GGA-PBEsol gives Li2AgIn (F-43m) a ρ of 5.771 g/cc, an average nearest-neighbor distance of 2.806 angstrom, a cell length a of 6.481 angstrom and a ⟨dNN⟩ (Ag site, 8-fold coordination) of 2.806 angstrom. Experiment gives Li2AgIn (F-43m) a = 6.572 Å (diffraction).

LDA gives wurtzite aluminum nitride a computed smallest valence-to-conduction band gap at the same k-point of 4.211 eV. Measurements on it find a band gap of 6.2 eV (2H, 300 K).

SevenNet-0 (machine-learned potential) gives Ag3AsO3 (R3c) (remark: without LO-TO splitting) a highest phonon wavenumber at q = 0 (without LO–TO splitting) of 624 cm^-1.

GGA-PBEsol gives CsHg4As3 (P4/mmm) a DOS within ~0.2 eV of EF of 0.350 states/eV per atom.

vdW-DF-cx predicts that ordered Mg0.5Zn0.5O (P3m1) (under 6 GPa) has a computed energy gap of 1.95 eV. As measured, Mg0.5Zn0.5O (alloy) has a band gap of 4.5 eV (film, metastable solid solution).

PW91 gives rhombohedral BaTiO3 (R3m) (-1.5% uniaxial strain along [0001]) an average electron effective mass of 0.89 m_0. Measurements on BaTiO3 (P4mm) find an electron mass of 6.5 m_e (n-type).

RPBE gives GeBiSbSe4 (I-4m2) a computed energy gap of 0.00 eV.

WC gives tungsten trioxide (Pm-3m) (under uniaxial strain of +0.8% in the [001] direction) (remark: without LO-TO splitting) a highest phonon wavenumber at q = 0 (without LO–TO splitting) of 600 cm^-1.